Simulation summary

According to HSE06, D022 Al3V in I4/mmm (+1.6% uniaxial strain parallel to [100]) has an atomic volume of 14.5 Å³/atom.

At the HSE06+D3(BJ) level, I8Br3Cl in P1 shows an atomic volume of 39.1 Å³/atom.

At the r²SCAN level, hexagonal Cu2Rh in P-62m shows an atomic volume of 12.7 Å³/atom.

According to r²SCAN, tetragonal Ga4BaGe3 in P4/mmm has an atomic volume of 21.8 Å³/atom.

At the r²SCAN level, InLaAg2 in Fm-3m shows an atomic volume of 23.3 Å³/atom. Measurements on it find a volume of 22.90 Å³/atom (diffraction).

At the PBEsol level, tetragonal rutile SnO2 (+2.4% uniaxial strain parallel to [100]) shows an atomic volume of 12.2 Å³/atom. Measurements on unstrained SnO2 (P42/mnm) find a volume of 11.92 Å³/atom (diffraction).

According to PBEsol, tetragonal Zn2AgZr in P4/mmm has an atomic volume of 16.9 Å³/atom.

According to HSE06, trigonal Al3Ti3Si2C4 in P-3m1 has an atomic volume of 11.8 Å³/atom.

According to LAK, tetragonal Sn2Mg2Sr in I4/mmm (+1.2% uniaxial strain parallel to [110]) has an atomic volume of 29.1 Å³/atom.

According to LDA, cubic NbAlSr2O6 in Fm-3m (+0.5% (110) biaxial strain) has an atomic volume of 11.5 Å³/atom.

According to PBEsol, monoclinic Ca3P2O8 in C2/m (remark: doubtful: it relaxed to a cell whose proportions differ from the given one's by over 8%) has an atomic volume of 11.3 Å³/atom. When Ca3P2O8 (R-3m) is measured, the volume is 11.42 Å³/atom (diffraction).

According to PBEsol, hexagonal SrLiAs in P-6m2 has an atomic volume of 23.5 Å³/atom. In experiments on SrLiAs (Pnma), the volume is 23.13 Å³/atom (295 K, diffraction).

At the r²SCAN level, tetragonal PbZnAg2S4 in I-4 shows an atomic volume of 23.7 Å³/atom.

At the r2SCAN-L level, MgGeAs2 in I-42d shows an atomic volume of 24.7 Å³/atom.

According to PBEsol, anatase TiO2 (+1.6% (001) biaxial strain) has an atomic volume of 11.4 Å³/atom. When unstrained TiO2 (I41/amd) is measured, the volume is 12.01 Å³/atom (diffraction).

At the LDA level, hexagonal TaS in P63/mmc shows an atomic volume of 14.7 Å³/atom.